With Stillinger-Weber (force field), we obtain for Hg5S3Se2 (R3m) (remark: without LO-TO splitting) an ω_max(Γ) of 342 cm⁻¹.
Calculations on Ce3ZrO8 (C2/m, #12) (at p = 20 GPa) with SevenNet-l3i5 (machine-learned potential) (remark: without LO-TO splitting) yield an ω_max(Γ) of 632 cm⁻¹.
Calculations on NaScHfTiO6 (F-43m, #216) with MACE-MPA-0 (machine-learned potential) (remark: without LO-TO splitting) yield an ω_max(Γ) of 911 cm⁻¹.
With MACE-MPA-0 (machine-learned potential), we obtain for nickeline (nickel arsenide) (P63/mmc, #194) (-2% isotropic strain within the (0001) plane) (remark: without LO-TO splitting) an ω_max(Γ) of 264 cm⁻¹.
With SevenNet-l3i5 (machine-learned potential), we obtain for Ge3Sn (P-3m1) (-1.6% biaxial strain in the (0001) plane) (remark: without LO-TO splitting) an ω_max(Γ) of 222 cm⁻¹.
With RPBE, we obtain for Al3NiN (Pm-3m) (remark: without LO-TO splitting) an ω_max(Γ) of 595 cm⁻¹.
With GGA-PBEsol, we obtain for FePd3 (P4/mmm, #123) (remark: not the ground state; without LO-TO splitting) an ω_max(Γ) of 261 cm⁻¹.
Calculations on ZnSiN2 (P3m1) with GGA-PBEsol (remark: without LO-TO splitting) yield an ω_max(Γ) of 1001 cm⁻¹.
Calculations on Pb3ZrSn2O9 (Pmm2, #25) with r²SCAN (remark: without LO-TO splitting) yield an ω_max(Γ) of 726 cm⁻¹.
With GGA-PBE, we obtain for a 2D sheet of tin(II) iodide (SnI2) (lattice parameters set to GeI2 values) (remark: without LO-TO splitting) an ω_max(Γ) of 160 cm⁻¹.
With MACE-MPA-0 (machine-learned potential), we obtain for ZrPtSi (Pnma, #62) (-1.5% isotropic strain within the (001) plane) (remark: without LO-TO splitting) an ω_max(Γ) of 347 cm⁻¹.
With PET-OMat-S (machine-learned potential), we obtain for Be2LiZnAl2 (Pm) (remark: without LO-TO splitting) an ω_max(Γ) of 582 cm⁻¹.
With GGA-PBEsol, we obtain for half-Heusler DyNiSb (remark: without LO-TO splitting) an ω_max(Γ) of 175 cm⁻¹.
Calculations on a 2D sheet of molybdenum ditelluride (MoTe2) with GGA-PBEsol (remark: without LO-TO splitting) yield an ω_max(Γ) of 295 cm⁻¹.
Calculations on cubic niobium monocarbide with LDA (remark: without LO-TO splitting) yield an ω_max(Γ) of 549 cm⁻¹. Measurements on it find a zone-centre TO phonon of 17 THz (zone-centre optical mode, TO and LO not distinguished).
Calculations on In4AlSbPAs5 (Cm, #8) with PET-MAD-S 1.6 (machine-learned potential) (remark: without LO-TO splitting) yield an ω_max(Γ) of 433 cm⁻¹.
With EAM (force field), we obtain for Fe2Pt3Ni3 (Cmmm) (remark: without LO-TO splitting) an ω_max(Γ) of 266 cm⁻¹.
With rigid-ion Morse (force field), we obtain for SnSiO4 (Pmma, #51) (remark: without LO-TO splitting) an ω_max(Γ) of 1031 cm⁻¹.
Calculations on Ta2CN (P-6m2) (+2.4% uniaxial strain along [0001]) with GGA-PBE (remark: without LO-TO splitting) yield an ω_max(Γ) of 625 cm⁻¹.
With GGA-PBEsol, we obtain for BAlN2 (Pmn21) (remark: without LO-TO splitting) an ω_max(Γ) of 993 cm⁻¹.
Calculations on NaCl-type indium antimonide with revPBE+D3(BJ) (remark: without LO-TO splitting) yield an ω_max(Γ) of 119 cm⁻¹. Measurements on InSb (F-43m) find a highest zone-centre phonon of 184.8 cm⁻¹.
With GGA-PBEsol, we obtain for δ-AuSn (P63/mmc) (+1% uniaxial strain along [11-20]) (remark: without LO-TO splitting) an ω_max(Γ) of 162 cm⁻¹.
With r²SCAN, we obtain for CoAl3 (P4/mmm, #123) (remark: without LO-TO splitting) an ω_max(Γ) of 330 cm⁻¹.
Calculations on c-boron nitride with GGA-PBE (remark: without LO-TO splitting) yield an ω_max(Γ) of 1026 cm⁻¹. In experiments on it, the highest zone-centre phonon is 1056 cm⁻¹ (zinc blende (cubic), Raman scattering).
With PET-OMat-S (machine-learned potential), we obtain for Cu2CdZnO4 (Cm, #8) (remark: without LO-TO splitting) an ω_max(Γ) of 504 cm⁻¹.
Calculations on SnSi3 (P3m1, #156) with LDA (remark: without LO-TO splitting) yield an ω_max(Γ) of 462 cm⁻¹.
Calculations on CZTSe (Cu2ZnSnSe4) (I-42m, #121) (at p = 6 GPa) with MACE-MPA-0 (machine-learned potential) (remark: without LO-TO splitting) yield an ω_max(Γ) of 241 cm⁻¹. Experiment gives Cu2ZnSnSe4 (I-4) at ambient pressure a highest zone-centre phonon of 236 cm⁻¹ (powder, Raman).
With LDA, we obtain for CdPbO2 (P4mm) (remark: without LO-TO splitting) an ω_max(Γ) of 486 cm⁻¹.
With GGA-PBE, we obtain for CsO3Cl (R3m, #160) (-0.75% isotropic strain within the (11-20) plane) (remark: without LO-TO splitting) an ω_max(Γ) of 878 cm⁻¹.
With GGA-PBEsol, we obtain for wurtzite InAs (P63mc) (+1% biaxial strain in the (0001) plane, other dimensions held) (remark: without LO-TO splitting) an ω_max(Γ) of 206 cm⁻¹. When InAs (P63mc) is measured, the highest zone-centre phonon is 217.2 cm⁻¹ (nanostructure, 78 K, Raman scattering).
Calculations on rhombohedral BaTiO3 (R3m) with GGA-PBE (remark: without LO-TO splitting) yield an ω_max(Γ) of 542 cm⁻¹. In the lab, it shows a highest zone-centre phonon of 522 cm⁻¹ (single crystal, Raman scattering).
With r²SCAN, we obtain for B2 ruthenium monosilicide (at p = 12 GPa) (remark: without LO-TO splitting) an ω_max(Γ) of 272 cm⁻¹.